Simulation summary

## Mo₆CoCu (Pm3̄)
DFT-PBEsol results
elastic constant C44: 72.96 GPa
Poisson's ratio (Hill average): 0.324
longitudinal speed of sound in a polycrystal: 6.219 km/s
transverse speed of sound in a polycrystal: 3.170 km/s
elastic Debye temperature: 436.7 K

## ZnCoB (P4/nmm)
DFT-PBEsol results
resistivity times mean free path, ρλ (in the basal plane): 16.34 10⁻¹⁶ Ω m²
resistivity times mean free path, ρλ (along c): 21.85 10⁻¹⁶ Ω m²
Poisson's ratio (Hill average): 0.291
longitudinal speed of sound in a polycrystal: 6.468 km/s
transverse speed of sound in a polycrystal: 3.511 km/s
elastic Debye temperature: 540.4 K

## In3TaS4 (I-43m)
EV93 results
electron effective mass: 0.95 electron masses

## Cu2ZnSnS4 (P-42m), -3.6% biaxial strain in the (001) plane
DFT-r2SCAN results
remark: without LO-TO splitting
highest zone-center phonon: 347 cm⁻¹
experiment: unstrained Cu2ZnSnS4 (I-4): highest zone-centre phonon 352 cm⁻¹ (single crystal, polarised Raman scattering)

## NiCu₄ (I4/m), +1.2% (001) biaxial strain
HSE03 results
theoretical band gap: 0.00 eV
experiment: unstrained Cu0.8Ni0.2 (alloy): band gap 0 eV (metallic, no gap)

## Ga₄GeP₂Se (I4̄2m)
DFT-PBEsol results
volume: 21.8 Å³ per atom

## Ni2B (P63/mmc)
AM05 results
volume: 8.9 Å³ per atom
experiment: Ni2B (I4/mcm): volume 8.82 Å³/atom (diffraction)

## LaCu₄Pd (F4̄3m)
PET-MAD-S 1.6 (machine-learned potential) results
volume: 15.3 Å³ per atom

## V₃Ta₂NbC₆ (P3̄m1)
rSCAN results
density of states within about 0.4 eV of the Fermi level: 0.418 states/eV per atom

## Rb₂YbCl₄ (I4/mmm)
AM05 results
remark: 4f levels left out
hole mass (harmonic mean over directions): 2.677 m_e

## Ca2ZnH3O3F3 (Cm)
DFT-PBEsol results
mean electronic relative permittivity: 2.458
long-wavelength refractive index (mean over directions): 1.568

## ZrAuAl (P6₃mc)
DFT-PBEsol results
phonon-limited resistivity at 300 K: 41.8 μΩ cm

## BeZnSnPbSb4 (I-4)
DFT-r2SCAN results
density: 6.050 g/cm³
mean distance to the nearest neighbour: 2.591 Å
lattice constant a: 6.232 Å
lattice constant c: 12.54 Å
mean distance from the Sb site to its 4 nearest neighbours: 2.716 Å

## Ni₂NbPO₇ (Cm)
DFT-r2SCAN results
remark: not the ground state
formation energy: -2.09 eV per atom

## Hf₂WPd (P4/mmm)
DFT-HSE06 results
remark: without LO-TO splitting
highest zone-center phonon: 169 cm⁻¹

## Ta3Mn (Cmmm), on the lattice of W3Mn
DFT-r2SCAN results
lowest optical phonon at the zone centre (negative if imaginary): 89.37 cm⁻¹